Computed values

| Compound | Space group | Case | Functional | Result | experiment |
|---|---|---|---|---|---|
| CoCu5Sn6 | P-3m1 | - | PET-OMat-S (machine-learned potential) | C44 43.66 GPa | - |
| beta-Mn2V2O7 | C2/m | +3% biaxial strain in the (100) plane | B3LYP | magnetic moment per atom 0.9 μ_B/atom | - |
| rock-salt RbBr | Fm-3m | - | r2SCAN meta-GGA | cell volume per atom 42 Å3/atom | volume 40.65 Å³/atom (diffraction) |
| ordered Sn0.5Ge0.5O2 | P2_1/c | +1.5% biaxial strain in the (100) plane | PET-OMat-S (machine-learned potential) | total energy per atom referenced to zero strain 4.441 meV/atom; half-trace of the in-plane stress tensor (compression negative) 4.115 GPa | - |